Computed values

BaMoS4 [I41/a] by HSE03 => calculated smallest direct gap 1.759 eV
SrS [Pm-3m], at 4.5 GPa by HSE => calculated smallest direct gap 2.835 eV, harmonic mean of the directional hole effective masses 0.399 m0; vs experimental value: SrS (phase not stated) at ambient pressure: smallest direct gap 4.83 eV (2 K, at X)
BeZn3Se4 [P-43m], +3% uniaxial strain along [001] by HSE => calculated smallest direct gap 2.813 eV, harmonic mean of the directional hole effective masses 0.351 m0, strain-induced change in total energy 3.775 meV per atom, applied uniaxial stress (σ > 0 for tension) 1.932 GPa
trigonal AlIn$_{5}$Sb$_{3}$As$_{3}$ [P3m1, trigonal], on the lattice of Ga5AlSb3As3 by HSE => calculated smallest direct gap 0.723 eV
YGaF6 [Fm-3m] by LAK => calculated smallest direct gap 7.164 eV
orthorhombic SrAsP [Pna2$_{1}$, orthorhombic] by HSE => calculated smallest direct gap 1.882 eV, harmonic mean of the directional hole effective masses 1.381 m0
tetragonal SrNa$_{4}$Te$_{2}$F$_{2}$ [P4/mmm, tetragonal], at 1 GPa by optB88-vdW => calculated smallest direct gap 0.351 eV
orthorhombic antiperovskite Ca$_{3}$SiO [Pnma, orthorhombic], -1.5% uniaxial strain along [100] by r²SCAN => calculated smallest direct gap 0.303 eV; vs experimental value: unstrained Ca3SiO (Pnma): band gap 0.87 eV (powder, diffuse reflectance)
Pb3SnCd2Te6 [P3m1] by OFR2 (remark: doubtful: the gap is so narrow that the bands may be crossed or inverted) => calculated smallest direct gap 0.321 eV
chalcopyrite copper aluminium disulphide, +1% biaxial strain in the (001) plane, other dimensions held by HSE => calculated smallest direct gap 3.100 eV, harmonic mean of the directional hole effective masses 0.812 m0, strain-induced change in total energy 1.253 meV per atom, mean biaxial stress (tension positive) 1.396 GPa; vs experimental value: unstrained CuAlS2 (I-42d): band gap 3.49 eV (300 K, optical); unstrained CuAlS2 (I-42d): hole mass 1.1 m_e (single crystal, heavy holes, topmost valence band V1, from exciton translation mass 1.0-1.3, exciton reflectivity analysis)
triclinic C$_{18}$H$_{12}$Br$_{4}$ [P$\bar{1}$, triclinic], -1.2% biaxial strain in the (001) plane by HSE06+D3 => calculated smallest direct gap 2.178 eV
tetragonal ZnCu$_{2}$O$_{4}$ [I4$_{1}$/a, tetragonal], -1.2% biaxial strain in the (001) plane by GLLB-SC => calculated smallest direct gap 1.367 eV
orthorhombic Be$_{2}$AsN$_{3}$ [Cmc2$_{1}$, orthorhombic], on the lattice of Be2PN3 by DD-RSH-CAM => calculated smallest direct gap 6.310 eV
monoclinic ZnCdMg$_{2}$O$_{4}$ [Pm, monoclinic], +0.8% uniaxial strain along [100] by WC => calculated smallest direct gap 1.387 eV
orthorhombic Pb$_{2}$SeTe [Pmn2$_{1}$, orthorhombic] by HSE => calculated smallest direct gap 0.911 eV; vs experimental value: PbSe0.5Te0.5 (alloy, Fm-3m): band gap 0.3 eV (300 K, optical gap)
monoclinic tristrontium tungstate [C2/m, monoclinic], +2% biaxial strain in the (010) plane, other dimensions held by MS2 => calculated smallest direct gap 3.322 eV
Mg2PbF6 [P-31m] by GGA-PBEsol => calculated smallest direct gap 5.149 eV
monoclinic ZrHf$_{2}$Sr$_{2}$O$_{8}$ [C2/m, monoclinic], on the lattice of Ba2Hf2ZrO8 by evGW0@PBEsol => calculated smallest direct gap 6.294 eV
paraelectric lithium metaniobate by HSE => calculated smallest direct gap 4.113 eV, harmonic mean of the directional hole effective masses 1.672 m0; vs experimental value: LiNbO3 (R3c): smallest direct gap 4.3 eV (single crystal, 298 K, direct transition)
antifluorite dirubidium oxide, at 1.5 GPa by HSE => calculated smallest direct gap 3.575 eV
monoclinic CaSr$_{5}$O$_{6}$ [C2/m, monoclinic] by HSE => calculated smallest direct gap 4.946 eV
orthorhombic SnHf$_{3}$O$_{8}$ [Cmmm, orthorhombic] by DD-r²SCANH => calculated smallest direct gap 4.416 eV
orthorhombic Sn$_{2}$Pb$_{5}$S$_{7}$ [Immm, orthorhombic], on the lattice of Pb5Sn2Se7 by HSE => calculated smallest direct gap 0.788 eV
LiIn3Sb2Te2 [P-4m2] by B3LYP => calculated smallest direct gap 1.262 eV
triclinic C$_{16}$H$_{24}$Cl$_{2}$N$_{2}$O$_{4}$ [P$\bar{1}$, triclinic] by rVV10 => calculated smallest direct gap 1.596 eV
tetragonal MgCu$_{2}$GeSe$_{4}$ [I$\bar{4}$, tetragonal] by HSE => calculated smallest direct gap 1.423 eV
Ag2PbSiSe2Te2 [C2] by LDA => calculated smallest direct gap 0.918 eV
triclinic C$_{14}$H$_{14}$B$_{2}$N$_{2}$O$_{12}$Pt [P$\bar{1}$, triclinic], at 1.5 GPa by rVV10 => calculated smallest direct gap 1.382 eV
SiSn [P63mc] by r²SCANh => calculated smallest direct gap 1.000 eV
Pb3Sn2HgS6 [C2/m], on the lattice of Pb3Sn2HgSe6 by vdW-DF2 => calculated smallest direct gap 0.939 eV
MgCdZnHgSe4 [Pmm2] by DD-RSH-CAM => calculated smallest direct gap 1.733 eV
TlTaO4 [P2/c] by HSEsol => calculated smallest direct gap 3.784 eV, harmonic mean of the directional hole effective masses 0.903 m0